Simulation summary

According to DFT-PBEsol, BaSrTi2O6 [Fm-3m] (uniaxial [111] strain of +1.5%, laterally clamped) has a mean distance to the nearest neighbour of 2.140 Å, a shortest distance from Sr to its first shell of neighbours of 2.785 Å and a longest distance from Sr to its first shell of neighbours of 2.813 Å. At the DFT-PBEsol level, Ge3Si3N8 [P-6] ((0001) in-plane biaxial strain of +1.5%) shows a theoretical smallest direct gap of 2.850 eV. According to DFT-PBE, rock-salt ScN ((001) in-plane biaxial strain of +1.5%) has a volume of 11.7 Å³/atom. Experiment gives unstrained ScN (Fm-3m) a volume of 10.94 Å³/atom (diffraction). At the PET-MAD-S 1.6 (machine-learned potential) level, TaVN2 [P3m1] shows a lowest optical phonon at the zone centre (negative if imaginary) of 114.7 cm⁻¹. At the PET-MAD-S 1.6 (machine-learned potential) level, CoAgZn2 [P4/mmm] (+1% (001) biaxial strain, out-of-plane dimension fixed) shows a lowest optical phonon at the zone centre (negative if imaginary) of 87.93 cm⁻¹. At the PET-OMAD-S (machine-learned potential) level, GaSb [P4/mmm] shows a lowest optical phonon at the zone centre (negative if imaginary) of 46.20 cm⁻¹. At the DFT-PBEsol level, PbY2Ta2O9 [I4/mmm] (at 4 GPa) shows a volume of 12.9 Å³/atom. According to PET-MAD-S 1.6+D3(BJ) (machine-learned potential), KGaSTe [R3m] has a lowest optical phonon at the zone centre (negative if imaginary) of 71.34 cm⁻¹. At the PBE+D4 level, Cs2LiGaH4F2 [C2/m] (uniaxial [001] strain of +2%) shows a theoretical smallest direct gap of 2.590 eV. According to LAK, Ag2NiSn [F-43m] (uniaxial [001] strain of -1.5%, laterally clamped) has a density of states within about 0.2 eV of the Fermi level of 0.370 states/eV per atom and a mean Fermi velocity of 9.079 10⁵ m/s. According to PET-MAD-S 1.6+D3(BJ) (machine-learned potential), a freestanding sheet of WMoS2Se2 (+3.2% uniaxial strain along the shortest lattice vector, other dimensions fixed) has a lowest optical phonon at the zone centre (negative if imaginary) of 115.8 cm⁻¹. At the DFT-PBEsol level, ZnCd3S2Se2 [P3m1] shows a formation energy of -0.61 eV/atom. According to MACE-MPA-0 (machine-learned potential), rock-salt CoO [Fm-3m] (remark: not the ground state; without LO-TO splitting) has a highest zone-center phonon frequency of 238 cm-1. Measurements on it find a highest zone-centre phonon of 336 cm⁻¹ (at room temperature, by infrared reflectivity, on a single crystal). According to MACE-MPA-0 (machine-learned potential), Cs2NaCuO2 [C2/m] has a shear modulus (Hill average) of 5.55 GPa, a Young's modulus (Hill average) of 14.78 GPa, a Poisson's ratio (Hill average) of 0.332, a longitudinal speed of sound in a polycrystal of 2.533 km/s, a transverse speed of sound in a polycrystal of 1.269 km/s and an elastic Debye temperature of 135.1 K. According to PET-OMAD-S (machine-learned potential), Ba2SrTi3O9 [Amm2] ((001) in-plane biaxial strain of -0.8%) has an energy relative to the unstrained cell of 1.724 meV/atom and a mean in-plane stress, positive in tension of -2.837 GPa. According to DFT-PBE, Rb2PdCl4 [P4/mmm] (+2.4% (001) biaxial strain, out-of-plane dimension fixed) has an energy relative to the unstrained cell of 1.428 meV/atom and a mean in-plane stress, positive in tension of 0.561 GPa.